{"compound": "CdSn3O7", "space_group": "P-1, #2", "method": "r2SCAN meta-GGA", "atomic volume [Å³ per atom]": 12.1}
{"compound": "Ca2ThO3", "space_group": "P6_3/mmc, #194", "system": "(10-10) surface", "method": "r2SCAN meta-GGA", "workfunction [eV]": 2.75}
{"compound": "CuAs11S12Br12", "space_group": "P1, #1", "method": "HSE06+D3", "atomic volume [Å³ per atom]": 24.3}
{"compound": "CaNi4B", "space_group": "P6/mmm, #191", "experimental value": "volume 12.68 Å³/atom (diffraction)", "method": "r2SCAN meta-GGA", "atomic volume [Å³ per atom]": 12.2}
{"compound": "Nb2TlC", "space_group": "R-3m, #166", "system": "(0001) surface", "method": "r2SCAN meta-GGA", "remark": "on (0001), next to Tl", "r²SCAN barrier height E_b for dissociative chemisorption of gaseous H2O [eV]": 1.17, "H2O dissociation barrier relative to the adsorbed molecule at the r2SCAN level [eV]": 1.39, "E_TS(H2O dissociation, r²SCAN) [eV]": 1.17, "adsorption energy ΔE_ads of H2O dissociated into neighboring fragments, calculated with r2SCAN [eV]": 0.74}
{"compound": "GeAsS3F", "space_group": "C2/m, #12", "method": "HSE06+D3", "formation enthalpy [eV/atom]": -0.68}
{"compound": "BaSrCaH2S2", "space_group": "I4mm, #107", "method": "DD-RSH-CAM with spin-orbit coupling", "calculated excess of the smallest direct bandgap over the fundamental bandgap at the DD-RSH-CAM level [eV]": 0.18}
{"compound": "ZrIr", "space_group": "Cmcm", "method": "r2SCAN meta-GGA", "modulus of rigidity (G) [GPa]": 70, "elastic modulus [GPa]": 188}